Computed values

crystal & symmetry & case & experiment & functional & theoretical electronic band gap [eV] \\
\hline
Mo3CrN4 & C2/m, No. 12 & P = 15 GPa & - & HSEsol & 0.0 \\
Tl2BiSbTe4 & C2/m, No. 12 & - & - & PBEsol & 0.2 \\
Cd7ZnSe8 & P3m1 & - & - & HSE06@PBE & 1.5 \\
Cs2AgTlCl6 & P4/mmm & - & Cs2AgTlCl6 (Fm-3m): band gap 2.0 eV & HSE06 & 0.0 \\
CsCl-type BeNi & - & - & - & revTPSS & 0.0 \\
Sr2OBr2 & Cmmm & - & - & HSE06@PBE & 4.7 \\
TaNO & C2/m, No. 12 & (001) biaxial strain, ε = -1.6% & unstrained TaNO (C2/m): optical gap 2.15 eV (roughly, at an unstated temperature) & PBEsol & 2.2 \\
Rb4PtPdC4 & P-3m1 & - & - & HSE06@PBE & 2.3 \\